At the PBE level, FeMn5Sn2 (space group Amm2) shows a near-Fermi-level density of states (DOS, window half-width ≈ 0.2 eV) of 0.786 states/eV per atom, a spin polarisation in the vicinity of the Fermi level of 4.15 % and a largest local spin magnetic moment μ_spin of 1.850 μB.
According to GFN1-xTB (tight binding), 3C-CSi (-1.2% axial strain in the [001] direction) has a lowest optical phonon frequency at Γ (imaginary shown as negative) of 690.5 1/cm.
At the r²SCAN+D3(BJ) level, SSe5Sn2Ti (space group P3m1) (+3% uniaxial deformation along [11-20], cell otherwise fixed) (remark: doubtful: the cells may differ in a second way, such as a distortion that only some of them made, so their differences needn't come from the stated change) shows a mean nearest-neighbour (NN) spacing of 2.619 angstrom and a shortest center-to-vertex distance in the Se coordination polyhedron of 2.556 angstrom.
According to PBE, D022 Al3Ta (space group I4/mmm) (+1% axial strain in the [001] direction) has an average transverse strain of -0.158 %.
At the MACE-MPA-0 (machine-learned potential) level, AlLaO6Sc2 (space group R3) (at 3 GPa) shows an atomic volume of 12 Å³/atom.
According to r2SCAN, Ta2PbSiGe4 (space group P-42m) has a near-Fermi-level density of states (DOS, window half-width ≈ 0.2 eV) of 0.637 states/eV per atom.
According to PBEsol, Ge4PbSi2Sn (space group Fmm2) has a d_max from Pb to its first coordination shell of 2.667 angstrom.
According to PBEsol, AgCl6Cs2Sb double perovskite (space group Fm-3m) (remark: without LO-TO splitting) has a highest optical phonon frequency at Γ of 269 1/cm. In the lab, it shows a highest zone-centre phonon of 288 cm⁻¹ (powder, Raman).
At the PBE level, LuO6Y3 (space group Cm) shows an atomic volume of 13 Å³/atom.
According to HSE06, WMoS4 (space group P-6m2) (+1% biaxial strain in the (0001) plane) has a theoretical band gap of 1.3 eV. When unstrained WMoS4 (alloy, P63/mmc) is measured, the band gap is 1.4 eV (photoluminescence at ambient conditions).
At the PBE level, Ge2PbSe5Si (space group Cm) shows an atomic volume of 26 Å³/atom.
At the PBEsol level, ReV2WZr2 (space group C2/m) ([010]–[100] shear strain: +1.5%) shows a theoretical band gap of 0.0 eV.